When TaWCN (Pmm2) is calculated with DFT-r2SCAN, the calculated band-gap energy is 0.0 eV.
We ran RPBE on Fe2Pd3Co (Amm2) and found that its calculated band-gap energy is 0.0 eV.
When BiSbSeTe2 (R3m) is calculated with DFT-PBE (remark: doubtful: the gap is so narrow that the bands may be crossed or inverted), the calculated band-gap energy is 0.1 eV.
When Al2AsSb (P-4m2) is calculated with HSE06@PBE, the calculated band-gap energy is 1.3 eV.
When lithium nickel dioxide (C2/m) is calculated with WC, the calculated band-gap energy is 0.0 eV. Measurements on LiNiO2 (R-3m) find a band gap of 0.4 eV (powder).
When Ni2IrSi6 (I4/mmm) (under 4.5 GPa pressure) is calculated with RPBE, the calculated band-gap energy is 0.0 eV.
When MoSeTe (Pm) is calculated with vdW-DF-C09, the calculated band-gap energy is 0.7 eV.
We ran HSE06@PBE on InGaS2 (P3m1) and found that its calculated band-gap energy is 1.8 eV.